DFT results

crystal, space group, system, functional, remark, average volume per atom [Å3/atom], expt.
CaPdF₅, No. 71, -, DFT-PBEsol, -, 15.4, -
WSSe, No. 187, P6̄m2 atomic arrangement with 7% mixed pairs, GFN1-xTB (tight binding), doubtful: it relaxed to a cell whose proportions differ from the given one's by over 8%, 17.8, -
Ca2HfSc3Ir4, C222, -, DFT-PBEsol, -, 21.2, -
SnGe, No. 186, -, MACE-MPA-0 (machine-learned potential), -, 28.6, -
Cu2CdSiS4, Aem2, -, PET-OMat-S (machine-learned potential), -, 20.0, Cu2CdSiS4 (Pmn21): volume 19.24 Å³/atom (diffraction)
Ag₄Cu₅Al₃, No. 156, -, EAM (force field), -, 15.1, -
Al4NP2Sb, Pm, -, DFT-r2SCAN, -, 19.3, -
FePt2Ga, I4/mmm, +2% uniaxial strain along [001], PET-OMat-S (machine-learned potential), -, 14.6, -
CuTaVO6, P1, -, DFT-PBEsol, not the ground state, 11.5, -
SnGeSe, No. 129, -, DFT-PBEsol, -, 22.7, -
RbSeO₄F, No. 2, -, SevenNet-l3i5 (machine-learned potential), -, 18.5, -
PbGe₃S₄, No. 47, -, DFT-PBEsol, -, 20.8, -
Rb3NbSe3Te, Cm, Cm order with 53% unlike pairs, DFT-PBEsol, -, 36.0, -
NiMoCl₆, No. 148, -, vdW-DF2, -, 23.0, -
BeAg₂SiS₄, No. 1, -, PET-OMAD-S (machine-learned potential), -, 18.6, -
GaIn₃P₃As, No. 6, -, DFT-PBEsol, -, 24.7, -
SrLaPt2P2, P-3m1, -2% biaxial strain in the (0001) plane, DFT-r2SCAN, -, 21.1, -
Sr₂LaTaO₆, No. 12, -1% (001) biaxial strain, MACE-MPA-0 (machine-learned potential), -, 15.4, -
MgHg₂Be₂Te₅, No. 160, 1 GPa, DFT-PBEsol, -, 28.6, -
MnFePt4Ga2, P4/mmm, -, MACE-MPA-0 (machine-learned potential), -, 14.8, -
Sr₂Zr₃O₈, No. 12, 4 GPa, DFT-HSE06, -, 14.8, -
ThCr2Si2-type ScCo₂Si₂, -, -, DFT-PBEsol, -, 13.2, -
LiZrPd₂, No. 194, -, DFT-r2SCAN, -, 16.6, -
CdScPS, No. 160, -, PET-OMAD-S (machine-learned potential), -, 24.9, -